| compound | space group | case | functional | remark | top zone-centre optical mode [cm⁻¹] | lab value |
|---|---|---|---|---|---|---|
| ordered Rb0.6Na0.4I | Immm | - | SevenNet-l3i5+D3(BJ) (machine-learned potential) | without LO-TO splitting | 167 | - |
| beta-Mg2Si | - | uniaxial strain ε = +2.4% along [001] | hybrid DFT (HSE06) | without LO-TO splitting | 274 | unstrained Mg2Si (Fm-3m): highest zone-centre phonon = 266.9 cm⁻¹ (300 K, infrared-active TO mode) |